Simulation summary

Crystal & Space group & Method & Calculated band gap [eV] & measured \\
\hline
Ba5In4Bi5 & P4nc & r2SCAN+rVV10 & 0.0 & band gap 0 eV (a metal, no gap) \\
barium calcium tungsten oxide (Ba$_2$CaWO$_6$) & I4/m, no. 87 & DFT-r2SCAN & 3.3 & optical gap 3.6 eV (at room temperature, from the onset of optical absorption) \\
Sr-Pt-Cu compound Sr$_4$PtCu$_3$ & Pmm2, no. 25 & DFT-PBEsol & 0.0 & - \\
Sr4Bi2O & I4mm & r2SCAN+rVV10 & 1.2 & - \\